wolframite-type InTaO₄; SevenNet-0 (machine-learned potential); E_form: -2.39 eV/atom
hexagonal ScAl₃C₃ [P6₃/mmc, hexagonal]; HSE03 (remark: doubtful: the step to a band edge, which was taken from another method's bands, may not hold here); computed minimum direct band gap: 2.172 eV
LiNi2S4 [Fd-3m]; r2SCAN (remark: doubtful); mean density of states in a window of roughly ±0.4 eV centred on EF: 0.520 states/eV per atom
GeSe, freestanding sheet, +1.5% biaxial strain in its plane; PBEsol; electron affinity χ: 3.54 eV
hexagonal TaNbN₂ [P6̄, hexagonal]; PET-MAD-S 1.6 (machine-learned potential); cell volume per atom: 11.5 Å³/atom
KI [Fm-3m]; PBE; computed minimum direct band gap: 3.851 eV; vs measured: band gap 6.3 eV
orthorhombic ZnAg₃ [Cmmm, orthorhombic]; PET-MAD-S 1.6 (machine-learned potential); cell volume per atom: 16.6 Å³/atom
KBiHf2O6 [I-42m]; r2SCAN+rVV10; E_form: -2.90 eV/atom
tetragonal NaMn₂InS₄ [I4̄2m, tetragonal]; optB88-vdW; me*: 1.70 m₀
tetragonal HfTiO₄ [I4₁/amd, tetragonal]; WC (remark: doubtful: it includes the strain energy of another functional's geometry); E_form: -3.23 eV/atom; vs measured: HfTiO4 (orthorhombic alpha-PbO2 type, disordered, Pbcn): formation enthalpy -2034 kJ/mol (powder, 298 K, oxide-melt solution calorimetry with tabulated oxide enthalpies)
monoclinic AgCu₂CrO₄ [C2/c, monoclinic]; PBE+U; net magnetic moment μ: 0.12 μB/atom
HfSnO4 [R-3m], at 7.5 GPa; vdW-DF-cx; computed minimum direct band gap: 2.699 eV
orthorhombic HfWO₅ [Pmn2₁, orthorhombic]; LDA; computed minimum direct band gap: 0.748 eV
InGa2Al3N6 [Cm]; PW91 (remark: doubtful); hole effective mass (harmonic mean over directions): 0.698 m₀
tetragonal La₂PbSnO₆ [P4/mmm, tetragonal]; vdW-DF-C09; E_form: -2.03 eV/atom
orthorhombic Nb₂WMoSe₈ [Imm2, orthorhombic], -3% biaxial strain in the (010) plane; PBE+D3(BJ); mean density of states in a window of roughly ±0.4 eV centred on EF: 0.433 states/eV per atom; E_strain: 25.83 meV/atom; mean in-plane stress (negative in compression): -6.890 GPa
tetragonal V₂Al [P4₂/mnm, tetragonal]; PBE (remark: without LO-TO splitting); highest phonon wavenumber at q = 0 (without LO–TO splitting): 462 cm⁻¹
MoReSe₄, freestanding sheet; PW91; mean density of states in a window of roughly ±0.2 eV centred on EF: 0.425 states/eV per atom
orthorhombic Sn₂Se₃Te [Pmn2₁, orthorhombic]; LDA (remark: doubtful: it includes the strain energy of another functional's geometry); E_form: -0.17 eV/atom
ZrCl2, sheet; LDA; VBM depth below vacuum: 4.67 eV
PtSTe [R3m]; r2SCAN+rVV10 (remark: doubtful: it includes the strain energy of another functional's geometry); E_form: -0.04 eV/atom
orthorhombic TaNb₂P₃ [Fdd2, orthorhombic]; PBEsol; density: 8.194 g/cm3; average nearest-neighbor distance ⟨dNN⟩: 2.515 Å; a-axis lattice constant: 4.691 Å; cell length b: 14.07 Å; lattice parameter c: 11.29 Å
monoclinic W₆C₅ [C2/m, monoclinic]; RPBE (remark: doubtful: it includes the strain energy of another functional's geometry); E_form: 0.10 eV/atom
orthorhombic TaNiSi₂ [Pmm2, orthorhombic]; PET-OMat-S (machine-learned potential) (remark: without LO-TO splitting); highest phonon wavenumber at q = 0 (without LO–TO splitting): 451 cm⁻¹